{"formula": "Heusler Mn2VAl", "sg": "Fm-3m", "xc": "WC", "remark": "doubtful", "magnetic moment [μB/atom]": 0.49, "measured": "saturation moment per atom 0.455 μB (L2_1)"}
{"formula": "orthorhombic HgZn2S3", "sg": "Pmm2", "case": "Cd-for-Hg substitution, x_Cd = 25%", "xc": "PBEsol", "computed widest gap near the Fermi level [eV]": 0.992, "computed gap between filled and empty levels [eV]": 0.992}
{"formula": "monoclinic FePd4Co2Pt2", "sg": "C2/m", "xc": "HSE06", "density of states within about 0.4 eV of the Fermi level [states/eV per atom]": 0.367, "spin polarisation near the Fermi level [%]": -42.25, "largest spin moment on one atom [μB]": 3.659}
{"formula": "cubic TiNbMo2", "sg": "Fm-3m", "case": "neutral Mo-on-Nb antisite, 32-atom cell, μi = μi(pure element)", "xc": "r2SCAN", "formation energy [eV]": -0.14}
{"formula": "Ta2Nb5N7", "sg": "P-6m2", "case": "P substituting for N (site 3 of 4), 4.76% P", "xc": "r2SCAN", "lattice constant a [Å]": 2.971, "lattice constant c [Å]": 20.30, "mean distance from the doped site to its 6 nearest neighbours [Å]": 2.360, "change in volume per atom [%]": 2.248}
{"formula": "orthorhombic Mo5RuIrAl", "sg": "Pmm2", "case": "neutral vacancy on the Mo sublattice (site 1 of 3), 32-site supercell", "xc": "r2SCAN", "density of states within about 0.4 eV of the Fermi level [states/eV per atom]": 0.720}
{"formula": "monoclinic Li2SnS3", "sg": "Cc", "xc": "r2SCAN", "electron effective mass [m_e]": 0.49}
{"formula": "La2Cu2O5", "sg": "Pbam", "case": "(100) surface, 10.8 Å film", "xc": "r2SCAN", "surface energy [J/m2]": 1.64}
{"formula": "cubic Nb2VMo", "sg": "F-43m", "xc": "PET-OMat-S (machine-learned potential)", "remark": "without LO-TO splitting", "highest zone-center phonon [cm-1]": 252}
{"formula": "monoclinic barium calcium tungsten oxide (Ba2CaWO6)", "sg": "C2/m", "case": "(010)-oriented surface, 11.8-Å-thick slab", "xc": "PBEsol", "computed smallest direct gap [eV]": 2.901, "measured": "bulk Ba2CaWO6 (I4/m): band gap 3.6 eV (powder, diffuse reflectance)"}
{"formula": "cubic MgRuNiGa", "sg": "F-43m", "xc": "MACE-MPA-0 (machine-learned potential)", "volume [Å³/atom]": 13.8}
{"formula": "monoclinic Cs4PtO4", "sg": "C2/m", "case": "(010)-oriented surface, 13.2-Å-thick slab", "xc": "PBEsol", "density of states within about 0.2 eV of the Fermi level [states/eV per atom]": 1.222}
{"formula": "tetragonal Ta3TiVC5", "sg": "I4mm", "case": "(110)-oriented surface, 6.6-Å-thick slab", "xc": "r2SCAN", "density of states within about 0.2 eV of the Fermi level [states/eV per atom]": 0.361}
{"formula": "cubic MnRhPtAl", "sg": "F-43m", "case": "(110)-oriented surface, 4.3-Å-thick slab", "xc": "r2SCAN", "density of states within about 0.2 eV of the Fermi level [states/eV per atom]": 0.400, "spin polarisation near the Fermi level [%]": 5.24, "largest spin moment on one atom [μB]": 4.198}
{"formula": "VPd", "case": "(001) slab, about 12 Å thick, with cobalt in place of the outermost palladium", "xc": "r2SCAN", "density of states within about 0.2 eV of the Fermi level [states/eV per atom]": 1.200}
{"formula": "monoclinic LaBiO4", "sg": "P21/c", "case": "F-for-O substitution (site 4 of 4), 1-in-16 replacement", "xc": "PBEsol", "substitution energy [eV]": -1.54}